Simulation summary

KNaSe3 (Cmc21)
functional: r2SCAN, on the structure from PBE
electronic contribution to the dielectric constant (r2SCAN): 6.07

Sr$_{3}$YSbTe$_{3}$ (P4/mmm, tetragonal)
functional: an independent-particle absorption spectrum (r2SCAN+rVV10, shifted to HSE06's gap)
Δn at 589 nm: 0.042
index of refraction at 589 nm: 3.17
calculated absorption onset offset E$_{onset}$ − E$_{g}$: 0.01 eV

TlCuThSe$_{3}$ (Cmcm, orthorhombic)
functional: r2SCAN
ε$_{inf}$: 7.75

LiY$_{3}$SiSe$_{6}$S (P2$_{1}$, monoclinic)
functional: r2SCAN+rVV10
min ω$_{opt}$(Γ): 49 cm-1
ω$_{max}$(Γ) with LO–TO splitting: 502 cm-1
average frequency of the IR-active modes: 113 cm-1

ZrBe$_{2}$ (P6$_{3}$/mmc, hexagonal)
functional: linear response in PBEsol
total EPC strength: 0.28

YThP$_{2}$ (R$\bar{3}$m, rhombohedral)
functional: PBEsol, Reuss's bound at 300 K
bulk modulus in the Reuss approximation at 300 K calculated with the PBEsol functional: 102 GPa

Dy$_{5}$S$_{6}$ (C2/m, monoclinic)
functional: r2SCAN, for the best-conducting or the mean polarisation
lowest plasmon energy for the electric field along the most conductive direction or averaged over directions: 2.22 eV

Ba$_{2}$NI (R$\bar{3}$m, rhombohedral)
functional: r2SCAN+rVV10
mass density: 5.51 g/cm^3
energy above the convex hull of competing phases: -26 meV atom⁻¹
crystal binding energy relative to isolated atoms: 3.99 eV per atom

Ba$_{2}$NdGaO$_{5}$ (P2$_{1}$, monoclinic)
functional: HSE06
remark: 4f levels left out
calculated bandgap energy: 5.01 eV

dicalcium nitride (Fd$\bar{3}$m, cubic)
functional: r2SCAN
formation energy: -0.88 eV per atom

MgHgCd (I4mm)
functional: r2SCAN
planar-surface α$_{s}$: 19 %
plasmonic quality factor −ε$_{1}$/ε$_{2}$ at 300 nm: 3.61
optical reflectivity at a wavelength of 300 nm: 84 %
T$_{vis}$ (daylight, 10 nm thick film): 13 %
reflectivity difference ΔR between polarisations at λ = 300 nm: 1 points
principal plasma energy ratio ħω_p,mid/ħω_p,max: 1

LiZnPS4 (I-4)
functional: r2SCAN+rVV10
volume: 19.7 A^3/atom
observed: volume = 20.96 Å³/atom (diffraction)